Calculated properties

* rutile TaO2 in P42/mnm, -1.2% biaxial strain in the (110) plane: r²SCAN-L volume 11.6 Å³/atom [measured: unstrained TaO2 (I41/a): volume = 11.31 Å³/atom (diffraction)]
* Mn-Pt-Co-Ni compound MnPt4CoNi3 in Imm2, +1% equibiaxial strain in (001): HSE06 calculated band gap 0.00 eV
* Ti3SSe2Te3 in P3m1, lattice parameters set to Hf3SSe2Te3 values: rev-vdW-DF2 density of states within about 0.2 eV of the Fermi level 0.483 states/eV per atom
* hafnium silver fluoride HfAgF6 in Fm-3m: PBEsol density of states within about 0.2 eV of the Fermi level 0.682 states/eV per atom
* KAt in F-43m: PET-MAD-S 1.6 (machine-learned potential) energy relative to the rocksalt structure 167.4 meV/atom
* C6H2Ga2Cl2O4 in P-1, -0.8% uniaxial strain along [100]: vdW-DF2 calculated band gap 1.57 eV
* CaAgAsS4 in I-4: PBEsol (remark: doubtful) hole mass (harmonic mean over directions) 5.381 m_e
* Pt-Ni-Al compound PtNi3Al4 in Im-3m: HSE06 Poisson's ratio (Hill average) 0.329, longitudinal speed of sound in a polycrystal 5.813 km/s, transverse speed of sound in a polycrystal 2.932 km/s, elastic Debye temperature 421.2 K
* Sn3Ge7Si2 in Cm: optB88-vdW volume 26.4 Å³/atom
* V-Co compound V7Co in Im-3m: HSE06 volume 12.5 Å³/atom
* chromium nickel gallium sulfide Cr4NiGaS8 in F-43m: MACE-MPA-0 (machine-learned potential) bulk modulus 71 GPa
* LaSH in P-6m2: TASK electron effective mass 0.45 m_e
* paramontroseite VO2, [001] axis strained uniaxially by +1%: PET-OMat-S (machine-learned potential) (remark: doubtful: it relaxed to a cell whose proportions differ from the given one's by over 8%) volume 11.4 Å³/atom [measured: unstrained VO2 (Pnma): volume = 11.21 Å³/atom (diffraction)]
* PuPt3 in Pm-3m: PBEsol lattice constant a 4.078 Å, density 20.31 g/cm³, mean distance to the nearest neighbour 2.883 Å [measured: a = 4.105 Å (powder, Debye-Scherrer X-ray diffraction)]
* Pb6SiO8 in F-43m: r2SCAN hole mass (harmonic mean over directions) 2.198 m_e
* Tl2HfCl4Br2 in C2/m: PET-OMat-S (machine-learned potential) formation energy -1.62 eV/atom